Calculated properties

1. Zn2Mo3O8 (#186): hybrid DFT (HSE06) V/N 10.9 Å^3/atom [experimental value: volume 11.06 Å³/atom (293 K, diffraction)]
2. Zr5Si3H (#193): DFT (r2SCAN) V/N 17.4 Å^3/atom
3. Y2PtSn (#11): r²SCAN+rVV10 V/N 24.8 Å^3/atom
4. skutterudite PrFe4As12: DFT (r2SCAN) V/N 16.8 Å^3/atom